DFT results

NaSi2N3 (space group Cmc21) by AFQMC on cohesion (with the RPA's size correction) → auxiliary-field QMC cohesive energy E$_{coh}$ 5.41 eV/atom, fraction of the cohesive energy due to electron correlation 38 %
WOsBe (space group Ima2) by DFT-r2SCAN → magnetization M 0.00 μ_B/atom
barium rhodium germanide (Ba$_2$RhGe) (space group R3m) by DFT-r2SCAN → theoretical density 4.95 g/cc, E$_{compound}$ − E$_{competing}$ phases 47 meV/atom, cohesive energy E$_c$ 3.91 eV/atom, Fermi-level density of states 0.81 per eV per atom
sulvanite Cu3NbTe4 (space group P-43m) by r2SCAN+rVV10 → theoretical density 6.40 g/cc, E$_{compound}$ − E$_{competing}$ phases -77 meV/atom, cohesive energy E$_c$ 3.98 eV/atom
strontium magnesium gallium nitride (SrMg$_2$Ga$_2$N$_4$) (space group Cm) by AFQMC on cohesion (against r2SCAN) → AFQMC correction to the cohesive energy 0.00 eV/atom
orthorhombic lithium magnesium nitride by r2SCAN+rVV10 → shear modulus G 87 GPa, elastic modulus (E) 205 GPa
molybdenum manganese arsenide (MoMnAs$_2$) (space group Pmn2$_1$), (101) slab by DFT-r2SCAN → γ$_{surf}$ 1.15 J/m^2
intermetallic CaPb$_2$Bi$_2$ (space group Cmcm) by DFT-r2SCAN → theoretical density 9.21 g/cc, E$_{compound}$ − E$_{competing}$ phases 37 meV/atom, cohesive energy E$_c$ 2.79 eV/atom, Fermi-level density of states 0.42 per eV per atom
Cd3MnTe4 (space group Pmm2) by r2SCAN+rVV10 → atomic volume 33.6 Å³/atom
CdAsP (space group I2$_1$2$_1$2$_1$) by r2SCAN+rVV10 → ΔH$_f$ -0.13 eV/atom
niobium copper silicide (Nb$_5$Cu$_4$Si$_4$) (space group I4/m) by DFT-r2SCAN → shear modulus G 108 GPa, elastic modulus (E) 274 GPa
intermetallic ScMn$_6$Sn$_6$ (space group P6/mmm) by DFT-r2SCAN → theoretical density 7.41 g/cc, E$_{compound}$ − E$_{competing}$ phases 3 meV/atom, Fermi-level density of states 0.54 per eV per atom
Li3CuB3O7 (space group P-1) by DFT-r2SCAN → magnetization M 0.00 μ_B/atom
Tl2Hg3Te4 (space group C2/c) by r2SCAN+rVV10 → atomic volume 32.2 Å³/atom; vs observed: volume = 31.42 Å³/atom (293 K, diffraction)
sodium nickel oxide (Na$_2$Ni$_7$O$_{14}$) (space group P-1) by r2SCAN+U (remark: not an altermagnet) → transport spin polarization for the optimal current direction 0.00 %, largest altermagnetic band splitting 0.00 eV, average altermagnetic spin splitting 0.000 eV
barium tin oxide (Ba$_4$Sn$_3$O$_{10}$) (space group Cmce) by r2SCANh → magnetization M 0.00 μ_B/atom
scandium vanadium oxide (ScV$_2$O$_6$) (space group Cm) by r2SCAN+U → theoretical density 3.99 g/cc, E$_{compound}$ − E$_{competing}$ phases 54 meV/atom
ordered Hf$_{0.875}$Zr$_{0.125}$O$_2$ (space group P1), (100) slab by DFT-r2SCAN → γ$_{surf}$ 1.45 J/m^2
silver magnesium aluminum selenide (AgMg$_2$AlSe$_4$) (space group I-42m) by r2SCAN+rVV10 → magnetization M 0.00 μ_B/atom
cubic zinc telluride by HSE06, with r2SCAN's spin-orbit correction → theoretical bandgap of the PV cell absorber 2.05 eV; vs observed: band gap = 2.3 eV (300 K)
Rb2Te (space group P63/mmc) by DFT-HSE06 → theoretical electronic band gap 2.18 eV; vs observed: Rb2Te (phase not stated): band gap = 3.3 eV
intermetallic Zr$_3$V$_4$Fe$_2$ (space group P-1) by DFT-PBEsol (remark: the magnetic order is undecided) → magnetization M 0.04 μ_B/atom
thorium bismuth nitride (Th$_3$Bi$_2$N$_2$) (space group I4/mmm) by DFT-r2SCAN (remark: the magnetic order is undecided) → largest atomic magnetic moment 0.13 Bohr magnetons, magnetization 0.01 T, spin polarization ratio at the Fermi energy (absolute value) 44 %, ferromagnetic stabilization energy relative to the lowest competing magnetic order 0.0 meV per magnetic atom
intermetallic Fe$_5$Co$_3$ (space group Pn-3m) by DFT-r2SCAN → theoretical electronic band gap 0.00 eV